DFT results

WC predicts that Fe4Ni2AlGa (P-4m2) (1 + 1 superlattice) has a net spin moment of 1.2 μ_B/atom. HSE06 predicts that monoclinic LaGdTa$_2$O$_8$ (lanthanum gadolinium tantalum oxide) (P2, monoclinic) (1 + 1 superlattice) has a net spin moment of 0.6 μ_B/atom. GGA-PBEsol gives Hf4V (C2/m) a net spin moment of 0.3 μ_B/atom. HSE06 predicts that trigonal intermetallic Fe$_4$InGa (P$\bar{3}$m1, trigonal) (1 + 1 superlattice) has a net spin moment of 1.8 μ_B/atom. HSE06 gives a 2D form of Mn$_2$Ga$_2$Se$_5$ (manganese gallium selenide) (remark: not the ground state) a net spin moment of 1.1 μ_B/atom. WC gives Cs2NiRhS4 (P2/m) (1 + 1 superlattice) a net spin moment of 0.1 μ_B/atom. r²SCAN gives cubic Sr$_2$RuNbO$_6$ (strontium ruthenium niobium oxide) (Fm$\bar{3}$m, cubic) a net spin moment of 0.1 μ_B/atom. optB86b-vdW predicts that tetragonal CaUSi$_4$ (calcium uranium silicide) (I$\bar{4}$m2, tetragonal) (1 + 1 superlattice) has a net spin moment of 0.3 μ_B/atom. LDA gives tetragonal intermetallic MnPtNi$_2$ (I$\bar{4}$m2, tetragonal) (remark: not the ground state) a net spin moment of 0.8 μ_B/atom. GGA-PBEsol gives orthorhombic O8 Si2 Ti1 W1 (Imm2, orthorhombic) (1 + 1 superlattice) a net spin moment of 0.0 μ_B/atom. MS0 gives FeNi4 (I4/m) a net spin moment of 1.2 μ_B/atom. When FeNi4 (fcc, Fm-3m) is measured, the saturation moment per atom is 1 μB (0 K). BEEF-vdW predicts that tetragonal intermetallic FeMoCoPt (P4/mmm, tetragonal) (2 + 2 superlattice) (remark: doubtful) has a net spin moment of 0.9 μ_B/atom. GGA-PBEsol gives hexagonal Pu$_2$Ir$_3$Rh$_3$B$_4$ (plutonium iridium rhodium boride) (P6/mmm, hexagonal) (1 + 1 superlattice) (remark: doubtful: differences from other cells or methods may come from unequal k-meshes, smearings or other settings) a net spin moment of 0.9 μ_B/atom. r²SCAN predicts that tetragonal intermetallic CoPd$_3$ (I4/mmm, tetragonal) has a net spin moment of 0.7 μ_B/atom. In experiments on CoPd3 (alloy, Fm-3m), the saturation moment per atom is 0.85 μB (magnetic induction). rVV10 predicts that Fe3Pd2Pt2Ni (I4mm) (1 + 1 superlattice) has a net spin moment of 1.4 μ_B/atom. OFR2 predicts that rhombohedral intermetallic Ti$_2$CuZn$_3$ (R$\bar{3}$m, rhombohedral) has a net spin moment of 0.4 μ_B/atom.